First-principles data

The (112) surface of WTc4Si3 (I4/mcm) was studied in r²SCAN, where its work function φ equals 4.64 eV.
cubic Al3GaN4 (No. 215) was studied in DD-r²SCANH with spin-orbit coupling, where its calculated VBM–CBM gap equals 5.52 eV. In experiments on Al0.75Ga0.25N (alloy, wurtzite, P63mc), the band gap is 5.25 eV (film, 300 K, deep-UV photoluminescence).
BaNd2BeO5 (I4/mcm) (temperature: 300) was studied in Boltzmann equation in PET-OMat, on a structure that the potential relaxed and DFT didn't, where its κC/(κP + κC) at 300 K (phonon BTE, ML potential) equals 10.61 %, its relative contribution of four-phonon processes to the scattering of heat-carrying modes at 300 K, from the Boltzmann transport equation with a machine-learned potential equals 5.8 %, its κ-weighted median phonon MFP (MLIP, BTE, 300 K) equals 24.2 nm, its BTE-calculated a-axis lattice thermal conductivity κL at T = 300 K using a machine learning potential (MLP) equals 4.17 W/(m·K), its lattice thermal conductivity along the b axis at 300 K from the Boltzmann transport equation with a machine-learning potential equals 4.17 W/(m·K) and its lattice thermal conductivity along the c axis at 300 K (BTE, MLIP) equals 4.89 W/(m·K).
orthorhombic Ti2TeO6 (No. 60) was studied in HSE06 (remark: without LO-TO splitting), where its top zone-centre optical mode equals 885 1/cm.
ZnSi2B12 (Pnma) was studied in r²SCAN, where its total magnetic moment per atom equals 0.00 Bohr magnetons per atom.
Within r²SCAN+U, monoclinic WTiO5 (No. 14) is found to have a modulus of elasticity in shear of 76 GPa and an elastic modulus (E) of 190 GPa.
monoclinic Ag3LiSi2O6 (No. 4) was studied in r²SCAN+rVV10, where its volume per atom equals 12.2 Å³ per atom.
Within Boltzmann equation in r²SCAN, α-gadolinium metaborate (temperature: 300) is found to have a r2SCAN average phonon linewidth-to-frequency ratio at 300 K of 2.4 % and a Wigner coherence term as a fraction of the total lattice thermal conductivity at 300 K (r2SCAN, Boltzmann transport) of 12.02 %.
Within r²SCAN, a (11-20)-oriented rhombohedral In2HgTe4 surface (No. 146) is found to have a surface energy γ of 0.26 J m-2.
cubic aluminium phosphide was studied in HSE06, where its calculated direct gap Eg^dir equals 4.16 eV. As measured, it has a smallest direct gap of 3.62 eV.
Zn3Al (Pm-3m) was studied in r²SCAN, where its crystal density equals 6.24 g/cm3, its formation energy ΔEcp relative to the most competing phases equals 40 meV per atom, its crystal binding energy relative to isolated atoms equals 1.96 eV atom⁻¹ and its Fermi-level density of states equals 0.29 per eV per atom.
Within r²SCAN, orthorhombic Sc4Ca3O8 (No. 63) is found to have a bulk modulus B0 of 148 GPa.
Within a fit to the RPA's screening (on r²SCAN's bands), tetragonal NiSi3P4 (No. 121) is found to have a screening wavenumber of 1.29 Å⁻¹.
Within r²SCAN, a (010)-oriented monoclinic SnPb2GeTe4 surface (No. 8) is found to have a surface energy γ of 0.31 J m-2.
Within r²SCAN, monoclinic Y2CaS3 (No. 12) is found to have a crystal density of 4.03 g/cm3, a formation energy ΔEcp relative to the most competing phases of 16 meV per atom, a crystal binding energy relative to isolated atoms of 5.51 eV atom⁻¹ and a Fermi-level density of states of 0.35 per eV per atom.
Mn3N (P6322) was studied in r²SCAN, where its formation energy per atom equals -0.33 eV atom⁻¹. Experimentally, Mn3N (phase not stated) has a formation enthalpy of -31.2 kcal/mol (298 K).
Within r²SCAN+rVV10, a (101)-oriented monoclinic Cs4Te2Se3S surface (No. 6) is found to have a surface energy γ of 0.26 J m-2.
orthorhombic Cr4SiB4 (No. 71) was studied in r²SCAN, where its modulus of elasticity in shear equals 196 GPa and its elastic modulus (E) equals 474 GPa.
Within HSE06, KCuS (Pnma) is found to have a calculated VBM–CBM gap of 2.94 eV.
Within r²SCAN, FeSn2GeS4 (P1) is found to have a volume per atom of 20.7 Å³ per atom.
Within r²SCAN, rhombohedral Zr5C4O (No. 166) is found to have a formation energy per atom of -1.39 eV atom⁻¹.
Ga2GeTe (Pmc21) was studied in r²SCAN+rVV10, without spin-orbit coupling, over all directions, where its electron band mass equals 0.27 mₑ.
Within r²SCAN, a (0001)-oriented hexagonal InLiP surface (No. 194) is found to have a surface energy γ of 0.40 J m-2.
orthorhombic Co3FeY2Si4 (No. 21) was studied in r²SCAN, where its crystal density equals 5.99 g/cm3, its formation energy ΔEcp relative to the most competing phases equals 6 meV per atom, its crystal binding energy relative to isolated atoms equals 5.28 eV atom⁻¹ and its Fermi-level density of states equals 0.36 per eV per atom.